First-principles data

chalcopyrite ZnSiAs2 (I-42d); mBJ; theoretical direct band gap 1.771 eV; vs lab value: smallest direct gap 2.13 eV (chalcopyrite, 300 K, A transition, pseudodirect material)
ScY (P-6m2, #187); WC; mean density of states in a window of roughly ±0.2 eV centred on E_F 1.877 states/eV per atom; mean Fermi velocity ⟨v_F⟩ 2.651 10⁵ m/s
Co5Ir3 (Cmm2, #35); PBEsol; average volume per atom 11.9 Å3/atom
ordered In0.5Al0.5Sb0.25As0.75 (Pm, #6); LDA; K_0 62 GPa
SbTe3Tl3 (R3m, #160); GW (G0W0@PBEsol); theoretical direct band gap 0.514 eV
Au2InSn (F-43m, #216); PBE; density 11.70 g/cc; average nearest-neighbor distance 3.070 Å; lattice constant a 7.089 Å; mean bond length between the In site and its 8 nearest neighbours 3.070 Å
SrAgOF (P4/nmm), at 8 GPa; WC; theoretical band gap 0.52 eV
CoCuAl2 (R3m), +2% biaxial strain in the (10-10) plane; PBE; magnetization M 0.27 μB/atom
InMnO3 (P6_3/mmc, #194), -1.6% biaxial strain parallel to (0001); LDA (remark: not the ground state); magnetization M 0.75 μB/atom
TaSiC2 (P3m1); PBE; average volume per atom 12.3 Å3/atom
ZnAl2O4 spinel (Fd-3m); rSCAN; electron effective mass 0.37 m0
ordered Cs0.25Rb0.75I0.5Br0.5 (I4/mmm, #139); SevenNet-0 (machine-learned potential); Voigt–Reuss–Hill shear modulus 2.81 GPa; Hill-averaged Young's modulus 7.79 GPa; elastic stiffness coefficient c11 24.88 GPa; elastic stiffness coefficient c12 4.92 GPa; elastic stiffness coefficient c13 4.62 GPa; elastic stiffness coefficient c33 25.02 GPa
ordered MoVS3.5Se0.5 (Pm, #6), uniaxial [001] strain of -3%; PBE+D3(BJ); average volume per atom 16.7 Å3/atom
Cd3S2Se (P3m1, #156), -1% biaxial strain parallel to (0001); PET-MAD-S 1.6+D3(BJ) (machine-learned potential); average volume per atom 25.8 Å3/atom
HgBi2TiO6 (P4mm); PBE+D3(BJ); average volume per atom 15.3 Å3/atom
ordered In0.625Al0.375N (P3m1, #156), keeping the Ga5Al3N8 lattice; PBEsol; theoretical band gap 0.90 eV
ordered Ga0.5Al0.5Sb0.25As0.75 (Cm, #8), +0.75% biaxial strain parallel to (010); PBE; average volume per atom 25.4 Å3/atom
N3NbTiV (P3m1, #156), -1.6% biaxial strain parallel to (11-20); PBE; lattice constant a 2.848 Å; c-axis lattice parameter 8.092 Å; density 6.746 g/cc; average nearest-neighbor distance 2.104 Å; minimum distance from Ti to its nearest neighbors 2.129 Å; longest Ti–neighbour distance in the first coordination sphere 2.143 Å
MnSe2TaTe2 (P-6m2, #187); LDA (remark: not the ground state); mean density of states in a window of roughly ±0.2 eV centred on E_F 0.782 states/eV per atom; spin polarisation in the vicinity of the Fermi level -15.56 %; largest single-site spin moment (m_max) 2.775 μB
tetragonal tin(II) fluoride, +2% biaxial strain parallel to (001); WC; theoretical direct band gap 3.756 eV
F2HSc (P4/mmm, #123); PBE (remark: doubtful); electron effective mass 2.02 m0
ReSnTe4 (P3m1, #156); PBE (remark: doubtful: it includes the strain energy of another functional's geometry); heat of formation 0.21 eV atom⁻¹
Mg2ZnPd (Fm-3m); PBE; heat of formation -0.42 eV atom⁻¹
cubic antiperovskite Ca3NSb, uniaxial [110] strain of -2%; PBE; average volume per atom 23.0 Å3/atom; vs lab value: unstrained Ca3NSb (Pm-3m): volume 22.87 Å³/atom (diffraction)